First-principles data

Within SevenNet-l3i5 (machine-learned potential), Mg4TaNbN6 in C2 is found to have a volume of 10.7 Å3/atom.

Within SevenNet-l3i5 (machine-learned potential), LaIn2BiTe4 in P2/m (+2.4% biaxial strain in the (001) plane) is found to have a volume of 37.3 Å3/atom.

Within GGA-PBEsol, NbCu2Al in P63/mmc is found to have a volume of 14.0 Å3/atom.

Within GFN1-xTB (tight binding), PbTe in P63/mmc is found to have a volume of 30.1 Å3/atom. Measurements on PbTe (Fm-3m) find a volume of 33.36 Å³/atom (120 K, diffraction).

Zn5SSe4 in I-4 was studied in GGA-PBEsol, where its volume equals 21.7 Å3/atom.

CO2 in R-3m (at 6 GPa) was studied in LDA, where its volume equals 10.0 Å3/atom. As measured, CO2 (Pa-3) at ambient pressure has a volume of 14.82 Å³/atom (150 K, diffraction).

Within GGA-PBEsol, Ba2AlBiO6 in Fm-3m is found to have a volume of 13.3 Å3/atom.

Within r²SCAN, TaV2C2 in R-3m is found to have a volume of 11.1 Å3/atom.

CaPdGa2Sn in Fmm2 was studied in mBEEF, where its volume equals 21.2 Å3/atom.

Within TPSS, PtAg3 in P4/mmm is found to have a volume of 16.5 Å3/atom.

Pb2Hg2SeTe3 in R-3m was studied in r²SCAN, where its volume equals 30.1 Å3/atom.

ZnIn2Se4 in P-42m (-2% biaxial strain in the (001) plane) was studied in GGA-PBEsol, where its volume equals 26.0 Å3/atom. Experiment gives unstrained ZnIn2Se4 (I-4) a volume of 26.60 Å³/atom (diffraction).

MgCaZn3O5 in Imm2 was studied in HISS, where its volume equals 12.7 Å3/atom.

Within r²SCAN, Ga3VO7 in R3m (-1% biaxial strain in the (11-20) plane) is found to have a volume of 11.8 Å3/atom.

CaMg2P2O8 in P-3 was studied in mBEEF, where its volume equals 13.5 Å3/atom.

Within rVV10, SrMgAl4 in P6/mmm (+1% uniaxial strain along [11-20]) (remark: doubtful: the k-mesh, or the interpolation on it, may be too coarse) is found to have a volume of 22.6 Å3/atom.